DFT results

r2SCAN+rVV10 run on AlBr6Li3 (space group R3, No. 146) finished: cell volume per atom = 22.8 Å^3/atom
r2SCAN+D4 run on AsO6Sc3 (space group P-3, No. 147) finished: cell volume per atom = 12.9 Å^3/atom
r2SCAN+rVV10 run on NaO8S2Sc (space group R3, No. 146) finished: cell volume per atom = 15.2 Å^3/atom
r2SCAN+D4 run on BiAsO4 (space group P21/m) finished: cell volume per atom = 14.6 Å^3/atom; vs experimental value: BiAsO4 (P21/c): volume = 13.35 Å³/atom (diffraction)
r²SCAN run on Ca3Ga5Zn6 (space group C2/m, No. 12) finished: cell volume per atom = 19.0 Å^3/atom
r²SCAN run on BaCoIO6 (space group P312) finished: cell volume per atom = 14.3 Å^3/atom
r²SCAN run on In2N2ScZr3 (space group P3m1, No. 156) finished: cell volume per atom = 17.4 Å^3/atom
r²SCAN run on La2O6 (space group Pm-3, No. 200) finished: cell volume per atom = 12.7 Å^3/atom
r²SCAN run on AlH4Th2 (space group I4/m, No. 87) finished: cell volume per atom = 13.6 Å^3/atom
PBEsol run on Al2RuTc (space group Fm-3m, No. 225) finished: cell volume per atom = 13.5 Å^3/atom
r²SCAN run on Nb6Cu5Ga2 (space group P212121) finished: cell volume per atom = 14.8 Å^3/atom
r²SCAN run on SrSnO3 (space group Imma) finished: cell volume per atom = 13.3 Å^3/atom; vs experimental value: SrSnO3 (Pnma): volume = 13.07 Å³/atom (diffraction)
r²SCAN run on Yb3LuPd4 (space group Im-3m) finished: cell volume per atom = 20.5 Å^3/atom
HSE06 run on rock-salt AlN finished: cell volume per atom = 8.2 Å^3/atom; vs experimental value: AlN (P63mc): volume = 10.43 Å³/atom (diffraction)
r2SCAN+rVV10 run on Cs3S4Sb (space group R3m, No. 160) finished: cell volume per atom = 34.6 Å^3/atom; vs experimental value: Cs3S4Sb (Pnma): volume = 36.21 Å³/atom (298 K, diffraction)
PBE run on Rh5Ti3 (space group Cmmm, No. 65) finished: cell volume per atom = 14.7 Å^3/atom; vs experimental value: Rh5Ti3 (Pbam): volume = 14.24 Å³/atom (diffraction)
r2SCAN+rVV10 run on CrMoO6 (space group C2, No. 5) finished: cell volume per atom = 12.7 Å^3/atom
LDA run on MgCuIn (space group Pnma) finished: cell volume per atom = 17.6 Å^3/atom
r2SCAN+rVV10 run on AgAlCl4 (space group Pc, No. 7) finished: cell volume per atom = 26.1 Å^3/atom
r²SCAN run on M'-type O4TaTb finished: cell volume per atom = 12.3 Å^3/atom
r2SCAN+D4 run on orthorhombic Bi2Se3 (space group Pnma) finished: cell volume per atom = 28.8 Å^3/atom; vs experimental value: volume = 28.11 Å³/atom (diffraction)
PBEsol run on dolomite-type B2BaO6Ti (space group R-3, No. 148) finished: cell volume per atom = 11.9 Å^3/atom; vs experimental value: volume = 11.92 Å³/atom (diffraction)
r²SCAN run on H2Mo (space group P63mc, No. 186) finished: cell volume per atom = 6.9 Å^3/atom
r²SCAN run on CuLuS3Sn (space group Cmcm, No. 63) finished: cell volume per atom = 20.5 Å^3/atom
r²SCAN run on Al2CuIr3Zn2 (space group P4/mmm, No. 123) finished: cell volume per atom = 13.2 Å^3/atom
HSE06 run on B2Cu2Se5Zn (space group C2, No. 5) finished: cell volume per atom = 18.1 Å^3/atom
r²SCAN run on B4EuOs (space group Cmmm, No. 65) finished: cell volume per atom = 10.5 Å^3/atom
r²SCAN run on AlF6KRb2 (space group Fm-3m, No. 225) finished: cell volume per atom = 16.2 Å^3/atom
r²SCAN run on cubic Laves phase Cu2Mg finished: cell volume per atom = 14.0 Å^3/atom; vs experimental value: volume = 14.42 Å³/atom (diffraction)
r2SCAN+rVV10 run on Br6Ge2Ra (space group Cmmm, No. 65) finished: cell volume per atom = 35.3 Å^3/atom
r²SCAN run on Ac4MgAlSi6 (space group P63/mmc) finished: cell volume per atom = 24.8 Å^3/atom
PBEsol run on Pd4Cu3Zn (space group Im-3m) finished: cell volume per atom = 13.1 Å^3/atom